First-principles data

We ran EAM (force field) on Ti2AgAl3 (Cmmm) (+1.5% biaxial strain in the (010) plane, other dimensions held) (remark: doubtful: it relaxed to a cell whose proportions differ from the given one's by over 8%; without LO-TO splitting) and found that its top zone-centre optical mode is 257 cm⁻¹. When CoRhIn₂O₈ (P1̄) is calculated with HISS, the magnetization M is 0.33 μ_B/atom. When MgZnGeS₄ (I4̄) (uniaxial strain ε = +1.2% along [110]) is calculated with PBEsol, the static dielectric constant is 8.8. We ran HSE06 on In₃BAs₃Sb (Pmm2) and found that its E_form is -0.03 eV atom⁻¹. When BiTeF (P6₃mc) is calculated with PBEsol+SOC, the electron effective mass m* is 0.28 m_e. We ran HSE06 on CoAl₄ (I4/mmm) (+2.25% shear deformation between [110] and [001]) and found that its mean density of states in a window of roughly ±0.2 eV centred on EF is 0.314 states/eV per atom. We ran optB88-vdW on orthorhombic Bi₂SiO₅ (Cmc2₁) (uniaxial strain ε = -1% along [100]) and found that its strain energy per atom is 0.464 meV/atom and its σ (uniaxial, tension positive) is -1.030 GPa. As measured, Fe2As (P4/nmm) has an ordered moment of 1.28 μB (for Fe, neutron diffraction). We ran r2SCAN+rVV10 on Fe₂As (P4/nmm) and found that its mean density of states in a window of roughly ±0.4 eV centred on EF is 0.569 states/eV per atom, its spin polarisation near the Fermi level is -35.92 % and its highest spin moment of any atom is 2.959 μ_B. We ran PBEsol on NbWIrCu (Pmm2) and found that its ρ(300 K) is 21.6 micro-ohm cm. When ordered Al₀.₅Ga₀.₅Sb₀.₂₅As₀.₇₅ (Pmm2) (+0.75% (001) biaxial strain) is calculated with MACE-MPA-0+D3(BJ) (machine-learned potential) (remark: without LO-TO splitting), the top zone-centre optical mode is 344 cm⁻¹. We ran PET-OMat-S (machine-learned potential) on ZnN₆ (C2) (-2.4% (001) biaxial strain) and found that its average volume per atom is 14.9 Å³/atom. When Ti₃GaC (Pm3̄m) is calculated with r2SCAN, the lowest optical phonon frequency at Γ (imaginary shown as negative) is 163.8 cm⁻¹.